Computed values

Within HSE06@PBE, the (0001) surface of AlGaO3 (space group R-3) (17.9 Å thin film) is found to have an electron affinity of 2.57 eV.
Measurements on bulk RuGe (B20 cubic, P213) find a band gap of 0.15 eV (ceramic, electrical resistivity). The (0 0 1) surface of FeSi-type RuGe (9.7 Å thin film) was studied in HSE03, where its calculated band gap equals 0.00 eV.
Al substituting for Ge in alpha-cristobalite GeO2 (space group P41212) (1 in 8) was studied in PET-OMat-S+D3(BJ) (machine-learned potential), where its substitution energy equals -0.97 eV.
Within PBEsol, V substituting for Zr (site 3 of 3) in ZrSiC2 (space group P3m1) (16.7% V) (remark: doubtful: the moment doesn't fit the electron count, so bands are partly filled on this k-mesh) is found to have a net spin moment of the cell of 0.755 μB and a largest spin moment on one atom of 0.460 μB.
As measured, AlP (F-43m) has an electronic permittivity of 7.54. As measured, AlP (zincblende, F-43m) has a refractive index of 3 (298 K). Within PBE, wurtzite AlP (space group P63mc) is found to have a mean electronic relative permittivity of 8.200 and a long-wavelength refractive index (mean over directions) of 2.864.
The (11-20) surface of SnSi3C4 (space group P3m1) (8.0 Å thin film) was studied in PBEsol+D3(BJ) (remark: doubtful: it includes the strain energy of another functional's geometry), where its surface energy equals 2.61 J/m².
Within PBEsol, a neutral native Al interstitial (Al_i) in AlInSb2 (space group P-4m2) (supercell size: 32 atoms) is found to have a largest shift of a host atom of 0.228 Å.
Within TPSS, the (10-10) surface of Pb3S2Se (space group P-3m1) (14.6 Å film) is found to have an electron affinity of 3.90 eV.
A Pb substitutional on In (Pb_In) in Ga3InSe2S2 (space group P3m1) (substitution level 1/4) was studied in PBE+D3(BJ), where its lattice constant a equals 3.768 Å, its lattice constant c equals 15.97 Å, its mean distance from the doped site to its 4 nearest neighbours equals 2.704 Å and its change in volume per atom equals 1.337 %.
Within LDA, a sheet of Bi2Sb2Se3Te3 (remark: doubtful) is found to have an ionization potential of 5.62 eV.
Within MACE-MPA-0 (machine-learned potential), a neutral native Sc interstitial (Sc_i) in scandium oxide (space group R-3c) (O-rich limit, 40-atom supercell) is found to have a defect formation energy of 10.05 eV.
Within PBE0@PBE, the (0 1 0) surface of ZnCd2STe2 (space group Cm) (8.8 Å thin film) is found to have a calculated band gap of 3.05 eV.
Within LDA, MoTaCN (space group P3m1) is found to have a density of states within about 0.4 eV of the Fermi level of 0.319 states/eV per atom.
Within SCAN, Si substituting for As in Rb3As (space group P63/mmc) (1 in 6) (remark: doubtful: it includes the strain energy of another functional's geometry) is found to have a substitution energy of 2.83 eV.
Within PBE, Ga3Al3Sb3Bi2As (space group Cm) is found to have an energy of mixing from GaAlSbBi and GaAlSbAs in the R3m structure of -1.388 meV/atom.
Within PBE, the (1 1 0) surface of Sn2In3 (space group C2/m) (4.6 Å thin film) is found to have a surface energy of 0.39 J/m².
Within PBE+D3(BJ), VHfSe4 (space group P2/m) is found to have a volume of 21.5 Å³ per atom.
A nanosheet of ZrHf2S6 (space group R-3) (1-layer slab) was studied in LDA, where its calculated smallest direct gap equals 1.597 eV.
AgPd2Ti (space group Pmmn) was studied in PBE, where its density of states within about 0.2 eV of the Fermi level equals 0.618 states/eV per atom.
ZnTa2S4 (space group P-3m1) was studied in LDA (remark: doubtful: it includes the strain energy of another functional's geometry), where its energy of formation equals -1.05 eV per atom.
Within PBE, the (1 1 0) surface of TiGeSi (space group F222) (6.4 Å thin film) is found to have a work function of 4.62 eV.
The (1 1 0) surface of InYN2 (space group P4/mmm) (4.8 Å thin film) was studied in PBEsol, where its surface energy equals 0.91 J/m².
Within SevenNet-0 (machine-learned potential), Cd2In2AlGaO8 (space group C2/m) is found to have a shear modulus (Hill average) of 47.29 GPa, a Young's modulus (Hill average) of 127.6 GPa, a highest zone-centre vibration of the computed cell of 615.1 cm⁻¹ and an energy of mixing from CdInGaO4 and CdInAlO4 in the Imma structure of 0.289 meV/atom.
Within PBE, Ge substituting for Al (next to 6 Al and 6 Zn) in Zn2Al5 (space group C2/m) (6.67% Ge) is found to have a density of states within about 0.4 eV of the Fermi level of 0.377 states/eV per atom.
A neutral Ti-on-vanadium antisite (Ti_V) in VTiGe4 (space group F222) (36 atoms per supercell, pure elements as reference) was studied in r²SCAN, where its defect formation energy equals -0.96 eV.
Within PBE+D4, Li2AgAl (space group F-43m) (remark: doubtful: it includes the strain energy of another functional's geometry) is found to have an energy of formation of -0.21 eV per atom.
The (1 0 1) surface of yttrium oxychloride (space group P4/nmm) (13.2 Å thin film) was studied in HSE06@PBE, where its electron affinity equals 1.59 eV.
When unstrained TaSe2 (P-3m1) is measured, a = 3.47, c = 6.256 Å (3 K, neutron powder diffraction). Within PBE+D3(BJ), 1T-tantalum diselenide (biaxially strained by -3% in the (0001) plane) is found to have a lattice constant a of 3.337 Å and a lattice constant c of 6.254 Å.
Within HSE06, a film, in (10-10) orientation, of zinc selenide (about 10 Å thick, with sulfur in place of the outermost selenium) is found to have a calculated smallest direct gap of 3.062 eV.
Within PBE, a Mo substitutional on Zr (Mo_Zr) in ZrHfN2 (space group R-3m) (substitution level 1/7) (remark: doubtful: it includes the strain energy of another functional's geometry) is found to have a substitution energy of 3.02 eV.
Within PBE0, Sn3PbO8 (space group Cmmm) is found to have a calculated band gap of 2.46 eV.
A neutral Ag vacancy (V_Ag) in AuAgLi2O2 (space group Fmmm) (supercell size: 36 atoms) was studied in r²SCAN, where its calculated widest gap near the Fermi level equals 1.905 eV and its calculated gap between filled and empty levels equals 0.000 eV.